Calculated properties

formula & symmetry & method & B0 [GPa] & lab value \\
\hline
Re4IrAl2 & I4/mmm & DFT (r2SCAN) & 292 & - \\
RuTcVNb & #216 & DFT (PBEsol) & 265 & - \\
Cs6Cu2Si2Te7Se & Pm & DFT (r2SCAN) & 11 & - \\
SnHfSrS4 & #62 & r2SCAN+rVV10 & 59 & - \\
GeSi & #164 & DFT (r2SCAN) & 84 & - \\
SnInCd2 & #123 & DFT (r2SCAN) & 50 & - \\
monazite neodymium vanadate & - & DFT (r2SCAN) & 113 & - \\
Al2Ga3NdLa2O12 & #142 & DFT (r2SCAN) & 169 & - \\
zirconium pentatelluride & #63 & r2SCAN+D4 & 22 & - \\
titanium dioxide-II & #60 & DFT (r2SCAN) & 229 & bulk modulus 258 GPa (powder) \\
La2Si2As2P3H & #4 & DFT (r2SCAN) & 65 & - \\
Sc2WC3 & C2/m & DFT (r2SCAN) & 212 & - \\